Simulation summary

GaInSeTe, sheet, isotropic in-plane strain of -1.2% | SCAN (remark: doubtful) | electron affinity 4.24 eV
MgO (magnesium oxide) | WC | average volume per atom 9.6 Å³ per atom [measured: volume = 9.34 Å³/atom (diffraction)]
CsCl-type cesium auride, +2.4% [001] uniaxial strain | PBE (remark: without LO-TO splitting) | highest optical phonon frequency at Γ 46 cm-1
ordered Ge0.25Si0.75O2 in P2/m | PBE | θ_D from elastic constants 992.9 K
yttrium scandium gallium nitride (YSc2Ga2N5) in Imm2 | LDA (remark: doubtful) | orientationally averaged effective hole mass (harmonic average) 0.510 m_e
RbSbF6 (rubidium hexafluoroantimonate) in R-3 | PBEsol | length of lattice vector a 7.683 Å | c-axis lattice parameter 7.741 Å | crystallographic density D_x 4.043 g cm⁻³ | nearest-neighbor distance averaged over all atoms 2.041 Å | shortest bond length from Sb to its first coordination sphere 1.909 Å | maximum first-shell bond length around antimony 1.909 Å [measured: a = 7.67 Å (single crystal, single-crystal X-ray diffraction)]
CuO (cupric oxide) in P4_2/mmc, +1.5% isotropic strain within the (100) plane | PBEsol | average volume per atom 11.0 Å³ per atom [measured: unstrained CuO (C2/c): volume = 10.13 Å³/atom (diffraction)]
yttrium indium aluminum nitride (YInAlN3) in P3m1, -3% isotropic strain within the (0001) plane | GW (G₀W₀@PBE) | calculated electronic band gap 2.03 eV